{"compound": "Ag3CuBr8", "space_group": "#166", "system": "at 2 GPa", "method": "r²SCAN", "lattice parameter a [Å]": 9.304, "cell parameter along the c axis [Å]": 11.76, "crystallographic density D_x [g/cm^3]": 5.802, "average distance from each atom to its closest neighbor [Å]": 2.566, "shortest Br nearest-neighbour distance [Å]": 2.494, "largest Br–ligand distance in the first coordination shell [Å]": 2.699}
{"compound": "Au3In", "space_group": "#59", "method": "r²SCAN", "lattice parameter a [Å]": 4.698, "lattice parameter b [Å]": 6.025, "cell parameter along the c axis [Å]": 5.214, "crystallographic density D_x [g/cm^3]": 15.88, "average distance from each atom to its closest neighbor [Å]": 2.915, "shortest In nearest-neighbour distance [Å]": 2.914, "experimental value": "a = 4.746, b = 5.864, c = 5.168 Å (X-ray diffraction, on the paper's own axes)"}
{"compound": "Ca2Al2Te5", "space_group": "#164", "system": "(0001)-plane biaxial strain: -1.6%", "method": "HSE06+D3", "lattice parameter a [Å]": 4.259, "cell parameter along the c axis [Å]": 18.48, "crystallographic density D_x [g/cm^3]": 4.417, "average distance from each atom to its closest neighbor [Å]": 2.738, "shortest Te nearest-neighbour distance [Å]": 2.496, "largest Te–ligand distance in the first coordination shell [Å]": 3.117}
{"compound": "carbon bisulfide", "space_group": "#136", "system": "at 2 GPa", "method": "HSE06+D3", "lattice parameter a [Å]": 4.951, "cell parameter along the c axis [Å]": 5.733, "crystallographic density D_x [g/cm^3]": 1.799, "average distance from each atom to its closest neighbor [Å]": 1.538, "shortest C nearest-neighbour distance [Å]": 1.538, "largest C–ligand distance in the first coordination shell [Å]": 1.538, "experimental value": "CS2 (Cmce) at ambient pressure: density = 1.554 g/cm³"}
{"compound": "Ca2PbCl6", "space_group": "#162", "system": "(0001)-plane biaxial strain: +1.5%", "method": "HSE06+D3", "lattice parameter a [Å]": 7.368, "cell parameter along the c axis [Å]": 5.801, "crystallographic density D_x [g/cm^3]": 3.044, "average distance from each atom to its closest neighbor [Å]": 2.789, "shortest Ca nearest-neighbour distance [Å]": 2.774, "largest Ca–ligand distance in the first coordination shell [Å]": 2.774}
{"compound": "C12H10Cl2HgN2O4", "space_group": "#2", "method": "HSE06+D3", "lattice parameter a [Å]": 3.855, "lattice parameter b [Å]": 6.380, "cell parameter along the c axis [Å]": 14.72, "crystallographic density D_x [g/cm^3]": 2.436, "average distance from each atom to its closest neighbor [Å]": 1.260, "shortest N nearest-neighbour distance [Å]": 1.325, "experimental value": "a = 3.83, b = 6.563, c = 14.583 Å (single crystal, 298 K, single-crystal X-ray diffraction, on the paper's own axes)"}
{"compound": "Tl-2212 (Ba2CaCu2Tl2O8)", "method": "r²SCAN", "lattice parameter a [Å]": 3.846, "cell parameter along the c axis [Å]": 30.00, "crystallographic density D_x [g/cm^3]": 7.322, "average distance from each atom to its closest neighbor [Å]": 2.109, "shortest Ca nearest-neighbour distance [Å]": 2.475, "largest Ca–ligand distance in the first coordination shell [Å]": 2.475, "experimental value": "a = 3.855, c = 29.318 Å (some Tl/Ca site mixing), density = 7.46 g/cm³"}
{"compound": "δ′-dititanium nitride", "system": "(110)-plane biaxial strain: +1.5%", "method": "r²SCAN", "lattice parameter a [Å]": 4.141, "cell parameter along the c axis [Å]": 8.997, "crystallographic density D_x [g/cm^3]": 4.725, "average distance from each atom to its closest neighbor [Å]": 2.068, "shortest Ti nearest-neighbour distance [Å]": 2.068, "largest Ti–ligand distance in the first coordination shell [Å]": 2.079, "experimental value": "unstrained Ti2N (I41/amd): a = 4.14, c = 8.805 Å (diffraction); unstrained Ti2N (P42/mnm): density = 4.91 g/cm³ (X-ray density)"}
{"compound": "Rh3Ni7", "space_group": "C2/m", "system": "-2% biaxial strain in the (100) plane", "method": "PBEsol", "lattice parameter a [Å]": 13.12, "lattice parameter b [Å]": 3.506, "cell parameter along the c axis [Å]": 4.958, "crystallographic density D_x [g/cm^3]": 10.68, "average distance from each atom to its closest neighbor [Å]": 2.464, "shortest Rh nearest-neighbour distance [Å]": 2.443}
{"compound": "InPbSb", "space_group": "#186", "system": "(0001)-plane biaxial strain: +3%", "method": "r²SCAN", "lattice parameter a [Å]": 4.533, "cell parameter along the c axis [Å]": 11.10, "crystallographic density D_x [g/cm^3]": 7.465, "average distance from each atom to its closest neighbor [Å]": 3.115, "shortest Sb nearest-neighbour distance [Å]": 3.081, "largest Sb–ligand distance in the first coordination shell [Å]": 3.183}
{"compound": "B2 VRu", "space_group": "#221", "system": "at 16 GPa", "method": "r²SCAN", "lattice parameter a [Å]": 2.934, "crystallographic density D_x [g/cm^3]": 9.991, "average distance from each atom to its closest neighbor [Å]": 2.541, "shortest V nearest-neighbour distance [Å]": 2.541, "largest V–ligand distance in the first coordination shell [Å]": 2.541, "dilatation ΔV/V [%]": -5.131, "experimental value": "VRu (Pm-3m) at ambient pressure: a = 3 Å (diffraction)"}
{"compound": "VCo3", "space_group": "#194", "system": "(0001)-plane biaxial strain: -1.5%", "method": "r²SCAN", "lattice parameter a [Å]": 4.850, "cell parameter along the c axis [Å]": 12.09, "crystallographic density D_x [g/cm^3]": 9.214, "average distance from each atom to its closest neighbor [Å]": 2.405, "shortest V nearest-neighbour distance [Å]": 2.423, "largest V–ligand distance in the first coordination shell [Å]": 2.500, "experimental value": "unstrained VCo3 (P63/mmc): a = 5.032, c = 12.27 Å (diffraction)"}
{"compound": "beta-ZrSi", "space_group": "Cmcm", "system": "+2.25% uniaxial strain along [100]", "method": "r²SCAN", "lattice parameter a [Å]": 3.859, "lattice parameter b [Å]": 9.922, "cell parameter along the c axis [Å]": 3.720, "crystallographic density D_x [g/cm^3]": 5.564, "average distance from each atom to its closest neighbor [Å]": 2.587, "shortest Si nearest-neighbour distance [Å]": 2.431, "experimental value": "ZrSi (Cmcm): a = 3.764, b = 9.917, c = 3.748 Å (diffraction, on the paper's own axes); unstrained ZrSi (FeB type, Pnma): density = 5.66 g/cm³"}
{"compound": "Sc4PSeS2", "space_group": "#10", "method": "r²SCAN", "lattice parameter a [Å]": 6.481, "lattice parameter b [Å]": 3.743, "cell parameter along the c axis [Å]": 6.551, "crystallographic density D_x [g/cm^3]": 3.920, "average distance from each atom to its closest neighbor [Å]": 2.617}
{"compound": "ScCr2AlO6", "space_group": "#146", "method": "HSE06", "lattice parameter a [Å]": 5.008, "cell parameter along the c axis [Å]": 13.56, "crystallographic density D_x [g/cm^3]": 4.599, "average distance from each atom to its closest neighbor [Å]": 1.941}
{"compound": "hexagonal Mn3Sn", "space_group": "P63/mmc", "method": "r²SCAN", "lattice parameter a [Å]": 5.754, "cell parameter along the c axis [Å]": 4.602, "crystallographic density D_x [g/cm^3]": 7.135, "average distance from each atom to its closest neighbor [Å]": 2.828, "minimum nearest-neighbour distance for Sn [Å]": 2.858, "experimental value": "a = 5.665, c = 4.533 Å (Ni3Sn (D0_19) type, Mn-saturated at 490-640 C, X-ray diffraction)"}
{"compound": "CaTi2O4", "space_group": "#63", "system": "(001)-plane biaxial strain: -0.5%", "method": "r²SCAN", "lattice parameter a [Å]": 3.065, "lattice parameter b [Å]": 9.678, "cell parameter along the c axis [Å]": 10.09, "crystallographic density D_x [g/cm^3]": 4.433, "average distance from each atom to its closest neighbor [Å]": 2.047, "shortest Ti nearest-neighbour distance [Å]": 1.967, "experimental value": "CaTi2O4 (Cmcm): a = 3.136, b = 9.727, c = 9.976 Å (diffraction, on the paper's own axes)"}
{"compound": "ZrNi2Si2", "space_group": "#139", "system": "(001)-plane biaxial strain: +2%", "method": "r²SCAN", "lattice parameter a [Å]": 3.826, "cell parameter along the c axis [Å]": 9.450, "crystallographic density D_x [g/cm^3]": 6.358, "average distance from each atom to its closest neighbor [Å]": 2.395, "shortest Zr nearest-neighbour distance [Å]": 2.945, "largest Zr–ligand distance in the first coordination shell [Å]": 3.040, "experimental value": "unstrained ZrNi2Si2 (I4/mmm): a = 3.75, c = 9.68 Å (diffraction)"}
{"compound": "HfPd7", "space_group": "#225", "system": "at 1.5 GPa", "method": "r²SCAN", "lattice parameter a [Å]": 7.877, "crystallographic density D_x [g/cm^3]": 12.55, "average distance from each atom to its closest neighbor [Å]": 2.785, "shortest Hf nearest-neighbour distance [Å]": 2.785, "largest Hf–ligand distance in the first coordination shell [Å]": 2.785, "dilatation ΔV/V [%]": -0.777}
{"compound": "Al5N3PAs", "space_group": "Imm2", "method": "r²SCAN", "lattice parameter a [Å]": 3.470, "lattice parameter b [Å]": 3.471, "cell parameter along the c axis [Å]": 23.31, "crystallographic density D_x [g/cm^3]": 3.345, "average distance from each atom to its closest neighbor [Å]": 2.065, "shortest As nearest-neighbour distance [Å]": 2.341}
{"compound": "Cu3Se2", "space_group": "R32", "system": "+1.2% biaxial strain in the (0001) plane", "method": "r²SCAN", "lattice parameter a [Å]": 6.337, "cell parameter along the c axis [Å]": 7.309, "crystallographic density D_x [g/cm^3]": 6.832, "average distance from each atom to its closest neighbor [Å]": 2.478, "shortest Se nearest-neighbour distance [Å]": 2.478, "largest Se–ligand distance in the first coordination shell [Å]": 2.501, "experimental value": "unstrained Cu3Se2 (umangite, P-421m): density = 6.604 g/cm³ (X-ray density)"}
{"compound": "Mo2VReS8", "space_group": "#44", "system": "(010)-plane biaxial strain: +1.2%", "method": "r²SCAN+D3(BJ)", "lattice parameter a [Å]": 3.178, "lattice parameter b [Å]": 24.45, "cell parameter along the c axis [Å]": 5.515, "crystallographic density D_x [g/cm^3]": 5.312, "average distance from each atom to its closest neighbor [Å]": 2.380, "shortest Re nearest-neighbour distance [Å]": 2.378}
{"compound": "PbZnSe2", "space_group": "#166", "system": "at 1.5 GPa", "method": "r²SCAN", "lattice parameter a [Å]": 3.993, "cell parameter along the c axis [Å]": 20.16, "crystallographic density D_x [g/cm^3]": 7.705, "average distance from each atom to its closest neighbor [Å]": 2.778, "mean distance d_avg of the 6 nearest atoms from the Se site [Å]": 2.862}
{"compound": "Co2Pt2NiAl", "space_group": "#12", "system": "[001] axis strained uniaxially by +1.5%", "method": "PBEsol", "lattice parameter a [Å]": 8.252, "lattice parameter b [Å]": 3.659, "cell parameter along the c axis [Å]": 5.294, "crystallographic density D_x [g/cm^3]": 13.09, "average distance from each atom to its closest neighbor [Å]": 2.551, "shortest Al nearest-neighbour distance [Å]": 2.539}